Calculated properties

Measurements on unstrained ZnGeN2 (Pna21) find a band gap of 3.2 eV (powder, diffuse reflectance at room temperature). Calculations on orthorhombic zinc germanium dinitride (under biaxial strain of +2.4% in the (001) plane) with HSE06@PBE yield a calculated direct gap E$_{g}$,dir of 2.721 eV. Calculations on Cd2Zn3SeTe4 in R3m with DFT-PBEsol yield a formation energy of -0.4 eV atom⁻¹. Calculations on Co2HfO5 in Cmcm with PBE+U yield a formation energy of -2.2 eV atom⁻¹. In experiments on SrTiO3 (Pm-3m), the electron mass is 1.8 mₑ (roughly, a density-of-states mass, at light doping, below 9 K, from the electronic specific heat, on Nb-doped single crystals). With DFT-PBEsol, we obtain for cubic strontium titanium oxide (under uniaxial strain of +3% in the [111] direction, other dimensions fixed) an electron effective mass of 0.56 m₀. Calculations on MoNbSeTe$_{3}$ in P3m1 with DFT (LDA) yield a density of states within about 0.2 eV of the Fermi energy of 0.663 states/eV per atom. With DFT-PBEsol, we obtain for Ti$_{3}$CaBa$_{2}$O$_{9}$ in P$\bar{3}$m1 a bulk modulus of 183 GPa. With DFT-PBEsol, we obtain for Zr4CN3 in R-3m (+0.75% biaxial strain in the (10-10) plane) a density of states within about 0.2 eV of the Fermi energy of 0.300 states/eV per atom, an energy difference ΔE with respect to the unstrained lattice of 2.068 meV per atom and a mean in-plane normal stress in the tension-positive convention of 3.767 GPa. With DFT-PBEsol, we obtain for Nb3VSe6 in P6322 (+2.25% uniaxial strain along [1-100], other dimensions held) an average nearest-neighbor distance of 2.538 angstrom, a smallest first-neighbour distance of selenium of 2.511 angstrom and a longest center-to-vertex distance in the Se coordination polyhedron of 2.618 angstrom. With rev-vdW-DF2, we obtain for Pb2SSe in Amm2 a softest optical mode frequency at q = 0 (negative if unstable) of -29.57 cm-1. Calculations on H$_{2}$HfTeO$_{6}$ in R$\bar{3}$ with HSE06@PBE yield a calculated E$_{gap}$ of 4.8 eV. Calculations on Sn3Si5 in Pm with DFT-r2SCAN yield a crystal density of 4.101 g/cm^3, an average nearest-neighbor distance of 2.438 angstrom, a unit cell dimension a of 5.877 angstrom, a b-axis lattice constant of 4.139 angstrom, a lattice parameter c of 8.266 angstrom and a cell angle beta (conventional cell) of 90.22 °. With DFT (LDA), we obtain for MoW$_{2}$TiS$_{8}$ in P3m1 (uniaxial strain ε = +3% along [11$\bar{2}$0]) a density of states within about 0.4 eV of the Fermi energy of 0.142 states/eV per atom.